Simulation summary

GGA-PBEsol gives triclinic ordered Rb0.5K0.5AgCl3 [P-1, triclinic] a reflectance at 589 nm of 8.369 %, a refractive index at 589 nm of 1.475, an extinction coefficient at 589 nm of 0.560, a refractive index at 193 nm of 2.057 and an extinction coefficient at 193 nm of 0.426. PBEsol+SOC predicts that GdH3 [P63/mmc] (+1% biaxial strain in the (0001) plane) has a density of states within about 0.2 eV of the Fermi level of 0.039 states/eV per atom, a largest spin moment on one atom of 6.758 μB and a largest orbital moment on one atom, in size of 0.016 μB. DFT-LDA gives trigonal TiSn3S8 [P3m1, trigonal] (remark: doubtful: it includes the strain energy of another functional's geometry) a formation energy of -0.73 eV/atom. r²SCAN+D3(BJ) gives trigonal SnSTe [P3m1, trigonal] a density of states within about 0.2 eV of the Fermi level of 0.232 states/eV per atom. r²SCAN predicts that monoclinic Al2Ga2SnO8 [C2/m, monoclinic] has a formation energy of -2.52 eV/atom. HSE gives cubic AuRh7 [Fm-3m, cubic] (+1.2% [110] uniaxial strain) a density of states within about 0.2 eV of the Fermi level of 1.075 states/eV per atom, an energy relative to the unstrained cell of 1.784 meV/atom and a uniaxial stress, positive in tension of 3.353 GPa. PBEsol0 gives α-cristobalite GeO2 [P41212, tetragonal] a computed smallest direct gap of 6.234 eV. Measurements on GeO2 (rutile, P42/mnm) find a band gap of 4.68 eV. HISS predicts that monoclinic BaBiO3 [C2/m, monoclinic] (under an applied pressure of 12 GPa) has a volume of 15.0 Å³/atom. Measurements on BaBiO3 (C2/m) at ambient pressure find a volume of 16.35 Å³/atom (diffraction). LAK gives tetragonal AgInSe2 [P42/m, tetragonal] (+0.5% [100] uniaxial strain) an electron effective mass of 0.42 m_e. BEEF-vdW gives monoclinic HfZr2PdNi3As4 [Pm, monoclinic] a density of states within about 0.4 eV of the Fermi level of 0.362 states/eV per atom. MGGAC predicts that tetragonal ordered FeS0.25Te0.75 [P4mm, tetragonal] (+4.5% isotropic strain within the (001) plane) has a density of states within about 0.2 eV of the Fermi level of 0.829 states/eV per atom, a spin polarisation near the Fermi level of -29.87 % and a largest spin moment on one atom of 2.973 μB. HSE predicts that tetragonal Sr2TiRuO6 [I4/mmm, tetragonal] has a magnetic moment of 0.20 μB/atom.